Q: What does PET-OMAD-S+D3(BJ) (machine-learned potential) give for AlGaInP3 (P3m1) (+0.8% uniaxial deformation along [0001])?
A: The mean lattice thermal conductivity at 300 K is 30.64 W/(m K), the lattice thermal conductivity across the c axis at 300 K is 34.80 W/(m K), the lattice thermal conductivity along the c axis at 300 K is 22.34 W/(m K) and the mean lattice thermal conductivity at 300 K with a single isotope of each element is 31.14 W/(m K).

Task: estimate the PET-OMat-S (machine-learned potential) result for AsLiMg (F-43m).
Answer: mean lattice thermal conductivity at 300 K 8.686 W/(m K) and mean lattice thermal conductivity at 300 K with a single isotope of each element 8.849 W/(m K)

Q: What does DFT-PBEsol give for alpha-quartz SiO2 (P3121) (+2% biaxial strain in the (0001) plane) (remark: doubtful)?
A: The mean lattice thermal conductivity at 300 K is 3.509 W/(m K), the lattice thermal conductivity across the c axis at 300 K is 3.045 W/(m K), the lattice thermal conductivity along the c axis at 300 K is 4.438 W/(m K) and the mean lattice thermal conductivity at 300 K with a single isotope of each element is 3.516 W/(m K).
In the lab, unstrained SiO2 (quartz, P3121) shows a thermal conductivity of 7.69 W/(m K) (average over directions) and a thermal conductivity of 6.19 W/(m K) (in the basal plane, 323 K). In the lab, unstrained SiO2 (α-quartz, P3121) shows a thermal conductivity of 8.8 W/(m K) (single crystal, along c, 350 K).

Task: estimate the PET-MAD-S 1.6 (machine-learned potential) result for Ruddlesden-Popper O4Sr2Ti (-1% uniaxial deformation along [001]).
Answer: mean lattice thermal conductivity at 300 K 5.904 W/(m K), lattice thermal conductivity across the c axis at 300 K 6.624 W/(m K), lattice thermal conductivity along the c axis at 300 K 4.463 W/(m K) and mean lattice thermal conductivity at 300 K with a single isotope of each element 5.923 W/(m K)
In the lab, O4Sr2Ti (I4/mmm) shows a thermal conductivity of 2.9 W/(m K) (film, 200 nm, along c, 295 K, time-domain thermoreflectance).

Task: estimate the PET-MAD-S 1.6 (machine-learned potential) result for BN (F-43m) (pressure: 8 GPa).
Answer: mean lattice thermal conductivity at 300 K 952.6 W/(m K) and mean lattice thermal conductivity at 300 K with a single isotope of each element 1850 W/(m K)
Measurements on BN (cubic, F-43m) at ambient pressure find a thermal conductivity of 740 W/(m K) (296 K).

Task: estimate the PET-OMat-S (machine-learned potential) result for antifluorite K2S.
Answer: mean lattice thermal conductivity at 300 K 2.957 W/(m K) and mean lattice thermal conductivity at 300 K with a single isotope of each element 2.975 W/(m K)

Task: estimate the PET-OMAD-S (machine-learned potential) result for zinc-blende GaP ((001) in-plane biaxial strain of -0.75%).
Answer: mean lattice thermal conductivity at 300 K 102.0 W/(m K), lattice thermal conductivity across the c axis at 300 K 100.4 W/(m K), lattice thermal conductivity along the c axis at 300 K 105.1 W/(m K) and mean lattice thermal conductivity at 300 K with a single isotope of each element 114.0 W/(m K)
Experimentally, unstrained GaP (F-43m) has a thermal conductivity of 100 W/(m K) (300 K) and a thermal conductivity of 0.8 W/(cm K). Experimentally, unstrained GaP (zincblende, F-43m) has a thermal conductivity of 77 W/(m K) (298 K).

Q: What does PET-OMat-S (machine-learned potential) give for orthorhombic FeSe2 (+2% uniaxial deformation along [001])?
A: The mean lattice thermal conductivity at 300 K is 24.41 W/(m K) and the mean lattice thermal conductivity at 300 K with a single isotope of each element is 29.12 W/(m K).
When unstrained FeSe2 (Pnnm) is measured, the thermal conductivity is 7.96 W/(m K) (polycrystal, 99.7% dense, 300 K, less the electrons' part, laser flash).

Task: estimate the PET-OMAD-S (machine-learned potential) result for Al2AsInP2 (I-4m2) ((001) in-plane biaxial strain of +3%).
Answer: mean lattice thermal conductivity at 300 K 23.36 W/(m K), lattice thermal conductivity across the c axis at 300 K 27.86 W/(m K) and mean lattice thermal conductivity at 300 K with a single isotope of each element 23.40 W/(m K)

Task: estimate the PET-MAD-S 1.6 (machine-learned potential) result for 2H-CSi (+1.2% uniaxial deformation along [0001]).
Answer: mean lattice thermal conductivity at 300 K 430.2 W/(m K), lattice thermal conductivity across the c axis at 300 K 448.7 W/(m K), lattice thermal conductivity along the c axis at 300 K 393.1 W/(m K) and mean lattice thermal conductivity at 300 K with a single isotope of each element 471.9 W/(m K)
When unstrained CSi (6H, P63mc) is measured, the thermal conductivity is 490 W/(m K) (single crystal, in the basal plane, 300 K, high purity) and the thermal conductivity is 273 W/(m K) (single crystal, along c, 300 K, semi-insulating). When unstrained CSi (phase not stated) is measured, the thermal conductivity is 490 W/(m K) (300 K).

Task: estimate the DFT-PBEsol result for zinc-blende AlP (F-43m).
Answer: mean lattice thermal conductivity at 300 K 85.19 W/(m K) and mean lattice thermal conductivity at 300 K with a single isotope of each element 85.19 W/(m K)
In experiments on it, the thermal conductivity is 0.9 W/(cm K) (300 K).

Q: What does PET-OMat-S (machine-learned potential) give for HfSiO4 (I41/amd)?
A: The mean lattice thermal conductivity at 300 K is 16.34 W/(m K), the lattice thermal conductivity across the c axis at 300 K is 14.87 W/(m K), the lattice thermal conductivity along the c axis at 300 K is 19.29 W/(m K) and the mean lattice thermal conductivity at 300 K with a single isotope of each element is 16.45 W/(m K).
When it is measured, the thermal conductivity is 13.3 W/(m K) (polycrystal, 97.6% dense, 303 K, laser flash and hot disk) and the thermal conductivity is 11 W/(m K) (polycrystal, 295 K).

Q: What does PET-MAD-S 1.6 (machine-learned potential) give for Al2N3Y (P-3m1)?
A: The mean lattice thermal conductivity at 300 K is 8.118 W/(m K), the lattice thermal conductivity across the c axis at 300 K is 7.883 W/(m K), the lattice thermal conductivity along the c axis at 300 K is 8.586 W/(m K) and the mean lattice thermal conductivity at 300 K with a single isotope of each element is 8.118 W/(m K).

Q: What does PET-OMat-S (machine-learned potential) give for Li2O (Fm-3m)?
A: The mean lattice thermal conductivity at 300 K is 19.99 W/(m K) and the mean lattice thermal conductivity at 300 K with a single isotope of each element is 20.68 W/(m K).

Q: What does DFT-PBEsol give for Hf2N2S (P-3m1) (pressure: 12 GPa) (remark: doubtful)?
A: The mean lattice thermal conductivity at 300 K is 21.97 W/(m K), the lattice thermal conductivity across the c axis at 300 K is 24.60 W/(m K) and the mean lattice thermal conductivity at 300 K with a single isotope of each element is 22.33 W/(m K).

Task: estimate the DFT-PBEsol result for Al2InN3 (P-3m1) (remark: doubtful).
Answer: mean lattice thermal conductivity at 300 K 14.27 W/(m K), lattice thermal conductivity along the c axis at 300 K 12.60 W/(m K) and mean lattice thermal conductivity at 300 K with a single isotope of each element 14.29 W/(m K)